1. beryllium telluride (No. 216), hydrogen at an interstitial site: r2SCAN, against HSE06's band edges donor level below the CBM 1.81 eV, acceptor ionization energy 0.88 eV, ionisation energy of the defect's deepest level with respect to the closer band edge 0.88 eV, E_f(H_i⁺, EF = E_VBM) 1.53 eV
2. MnNi2 (No. 12), (22-1) slab, slab: large: r2SCAN r²SCAN ΔE_ads(C) 1.96 eV, r²SCAN ΔE_ads(O) -0.86 eV, E_ads(C) − E_ads(O) (r2SCAN) 2.82 eV
3. zinc hydroxide fluoride (No. 36): r2SCAN average volume per atom 9.9 Å³/atom; vs experimental value: Zn(OH)F (Pnma): volume 9.38 Å³/atom (diffraction)
4. Cs2BaTa2O7 (No. 139): r2SCAN+rVV10 net magnetic moment μ 0.00 μB per atom
5. Cs3LuAs2 (No. 72): r2SCAN shear modulus 8 GPa, elastic modulus 20 GPa
6. type-I clathrate Ba4Zn3Si20: r2SCAN crystallographic density Dx 3.84 g/cc, E_compound − E_competing phases -33 meV atom⁻¹, crystal binding energy relative to isolated atoms 4.19 eV atom⁻¹, electronic density of states at the Fermi level N(EF) 0.13 per eV per atom
7. Ca2Cd2P2Se (R-3m): DD-RSH-CAM with spin-orbit coupling offset of the lowest direct gap above the band gap calculated with DD-RSH-CAM 0.00 eV
8. Y3MgONSe3 (P21/m): HSE06 calculated lowest direct bandgap 1.60 eV
9. Nb5Tc4Ir (No. 123): r2SCAN net magnetic moment μ 0.00 μB per atom
10. Ag2Au3Sc5O10 (Cmcm): r2SCAN net magnetic moment μ 0.00 μB per atom
11. TiTaOs2 (Fm-3m), (211) surface: r2SCAN work function Φ 4.10 eV
12. Os2Al2Si (No. 107): r2SCAN K0 239 GPa
13. Na3Pt4Ge4 (I-43m), interstitial H: r2SCAN ΔM_tot of the cell on adding one H atom 0.00 Bohr magnetons
14. Pd4InBi7 (P-43m): r2SCAN average volume per atom 25.8 Å³/atom
15. K2La(NO3)5·2H2O (No. 43): r2SCAN K0 22 GPa
16. CsPt2Te3 (No. 59), (101) slab: r2SCAN+rVV10 surface energy 0.27 J m⁻²
17. caesium auride (No. 221): r2SCAN+rVV10 average volume per atom 36.9 Å³/atom; vs experimental value: volume 38.71 Å³/atom (diffraction)
18. thorium ditelluride (No. 164): r2SCAN average volume per atom 42.2 Å³/atom
19. Gd6MoO12 (No. 148): r2SCAN crystallographic density Dx 7.65 g/cc, E_compound − E_competing phases 0 meV atom⁻¹, crystal binding energy relative to isolated atoms 6.81 eV atom⁻¹
20. Ba16OSe15 (No. 229): HSE06 average volume per atom 35.6 Å³/atom
21. Ir6ZnAl5 (No. 71): r2SCAN E_f -0.95 eV atom⁻¹
22. C15 ScNi2, (111) slab, no spin: r2SCAN surface energy 2.10 J m⁻²
23. CuInHfS3 (No. 63), elements: metals: r2SCAN+rVV10 formation energy E_f of the most favorable swap defect between two different elements 2.10 eV
24. Ac2Al9 (No. 139): r2SCAN net magnetic moment μ 0.00 μB per atom
25. RhPt3Sb4 (No. 10), (011) slab: r2SCAN work function Φ 4.64 eV
26. Al8Mo11ReN24 (Amm2): PBEsol K0 282 GPa
27. Li2PtSi3 (No. 194): r2SCAN crystallographic density Dx 5.64 g/cc, E_compound − E_competing phases -47 meV atom⁻¹, crystal binding energy relative to isolated atoms 4.33 eV atom⁻¹, electronic density of states at the Fermi level N(EF) 0.03 per eV per atom
28. BeCdSn2P4 (No. 82): a search for surface states (r2SCAN) (remark: may differ on a face or cut of like energy) surface band gap (semilocal DFT) 0.71 eV
29. LaY(BO3)2 (No. 26), (102) slab: r2SCAN (remark: may be polar) surface energy 1.11 J m⁻²
30. CuAl2SnSiAs5 (No. 8): r2SCAN net magnetic moment μ 0.00 μB per atom
31. Re2FeNi12Ir8B6 (No. 225), (111) slab: r2SCAN (remark: on the ReB3 side of (111), O next to Re, H to Ir) r2SCAN final-state (FS) energy of H2O split into neighbouring adsorbates -1.34 eV
32. Ti4ON (No. 164), (01-12) slab: r2SCAN work function Φ 3.86 eV